{"compound": "Rb2TcCl6", "space_group": "Fm-3m", "method": "r2SCAN+rVV10", "highest magnetic moment on any atom [Bohr magnetons]": 2.06, "μ_0M_s [T]": 0.00, "energy gain of the FM state over the most stable alternative spin configuration [meV per magnetic atom]": -10}
{"compound": "orthorhombic SiTaTi", "space_group": "Fddd", "system": "(130) face", "method": "DFT-r2SCAN", "WF [eV]": 4.42}
{"compound": "tetragonal Nb₃Se₂", "space_group": "I4/mmm", "system": "(001) face", "method": "r2SCAN+rVV10", "WF [eV]": 4.05}
{"compound": "orthorhombic AuSc₂", "space_group": "Pnma", "system": "(112) face", "method": "DFT-r2SCAN", "surface energy σ [J/m^2]": 1.49}
{"compound": "orthorhombic AlNbNi", "space_group": "Imma", "system": "(211) face", "method": "DFT-r2SCAN", "WF [eV]": 4.31}
{"compound": "monoclinic As₂MnMo", "space_group": "P2₁/m", "method": "DFT-r2SCAN", "volumetric mass density [g cm⁻³]": 7.52, "energy relative to the most stable decomposition products [meV/atom]": 11, "crystal binding energy relative to isolated atoms [eV/atom]": 4.02, "D(EF) [per eV per atom]": 0.20}
{"compound": "tetragonal AlH₄K", "space_group": "P4/mmm", "method": "DFT-r2SCAN", "mass of H₂ liberated in step 1 per unit mass of starting material [%]": 2.16}
{"compound": "orthorhombic CuO₃Si", "space_group": "Pmma", "method": "r2SCAN+U+rVV10", "calculated E_gap [eV]": 2.47, "experimental value": "CuO3Si (dehydrated dioptase, R-3): band gap 3.52 eV (powder, 300 K, UV-VIS reflectance)"}
{"compound": "hexagonal Cu₃In", "space_group": "P6₃/mmc", "method": "the RPA on formation and cohesion (on r2SCAN's orbitals)", "RPA atomization energy per atom [eV/atom]": 3.11}
{"compound": "monoclinic Cd₂Hg₂Te₅Zn", "space_group": "Cm", "method": "r2SCAN+rVV10", "mean atomic volume [Å³ per atom]": 33.2}
{"compound": "Ta4ZnB", "space_group": "P4/mcc", "system": "compare: mixture", "method": "RPBE against the same mixture relaxed again", "RPBE reaction energy for formation from the competing phases [meV/atom]": 9}
{"compound": "tetragonal CoFe₃", "space_group": "P4/mmm", "method": "PBEsol+DMFT at 600 K with a fixed double counting", "proportion of states on the magnetic ions at the poorer edge of the DMFT band gap, defined as 0 if the gap is absent or set by a broad band [%]": 0.00, "mean persistent Fe moment (DMFT) [Bohr magnetons]": 2.00}
{"compound": "Ca5Se4S", "space_group": "Immm", "method": "DFT-r2SCAN", "ΔEf [eV/atom]": -2.35}
{"compound": "MgCd2Te3", "space_group": "Cc", "method": "r2SCAN+rVV10", "calculated E_gap [eV]": 1.79}
{"compound": "cubic Sb₄Se₈Si", "space_group": "F-43m", "method": "the RPA on formation and cohesion (on r2SCAN's orbitals)", "RPA atomization energy per atom [eV/atom]": 2.91, "E_f (RPA) [eV/atom]": -0.27}
{"compound": "monoclinic Co₃Lu₂Si₅", "space_group": "C2/c", "method": "DFT-r2SCAN", "remark": "not an altermagnet", "degree of spin polarisation of a current flowing in the best direction [%]": 0.00, "maximum altermagnetic spin splitting [eV]": 0.00, "average altermagnetic spin splitting [eV]": 0.000}